Crystal  Space group  System  Method  Remark  Result  expt.
LiCa<sub>2</sub>NTe  No. 123  Co dopant on a Li site (CoLi), 1 of 6 replaced  hybrid DFT (HSE06)  -  calculated max. energy gap near E<sub>F</sub> 0.431 eV; calculated gap between the highest occupied and lowest unoccupied levels 0.431 eV; M<sub>tot</sub> per cell 2 Bohr magnetons; highest spin moment of any atom 1.912 Bohr magnetons  -
PbSnS<sub>2</sub>  No. 166  In dopant on a Sn site (InSn), 1 of 7 replaced  r²SCAN+rVV10  -  calculated max. energy gap near E<sub>F</sub> 0.291 eV; calculated gap between the highest occupied and lowest unoccupied levels 0.000 eV  undoped PbSnS2 (Pnma): optical gap = 1.05 eV
CdZnTe2  R3m  In substituting for Zn, 1 in 7  r²SCAN0  doubtful: the k-mesh, or the interpolation on it, may be too coarse  calculated max. energy gap near E<sub>F</sub> 1.138 eV  -
Cs<sub>2</sub>VF<sub>4</sub>  No. 139  S dopant on a F site (S<sub>F</sub>) (next to 1 V), 1 of 20 replaced  hybrid DFT (HSE06)  not the ground state  calculated max. energy gap near E<sub>F</sub> 1.689 eV; calculated gap between the highest occupied and lowest unoccupied levels 0.670 eV; M<sub>tot</sub> per cell 14 Bohr magnetons; highest spin moment of any atom 2.697 Bohr magnetons  -
Sr<sub>4</sub>Zr<sub>4</sub>O<sub>11</sub>  No. 1  -  DFT (r2SCAN)  -  calculated max. energy gap near E<sub>F</sub> 2.821 eV; calculated gap between the highest occupied and lowest unoccupied levels 0.615 eV  -
alpha-copper(II) orthovanadate  -  Mo dopant on a vanadium site (Mo<sub>V</sub>), 1 of 4 replaced  hybrid DFT (HSE06)  doubtful  calculated max. energy gap near E<sub>F</sub> 0.526 eV  undoped Cu3V2O8 (P-1): band gap = 2.18 eV (powder, diffuse reflectance)
Zn<sub>6</sub>SSe<sub>5</sub>  No. 25  Cd dopant on a Zn site (CdZn) (site 3 of 4), 1 of 24 replaced  GW (G₀W₀@r²SCAN)  -  calculated max. energy gap near E<sub>F</sub> 2.520 eV; calculated gap between the highest occupied and lowest unoccupied levels 2.520 eV  -
TaNbO<sub>5</sub>  No. 5  H dopant on an O site (HO) (site 1 of 6), 1 of 20 replaced  DD-r²SCANH  -  calculated max. energy gap near E<sub>F</sub> 3.044 eV; calculated gap between the highest occupied and lowest unoccupied levels 1.351 eV; M<sub>tot</sub> per cell 1 Bohr magnetons; highest spin moment of any atom 0.694 Bohr magnetons  -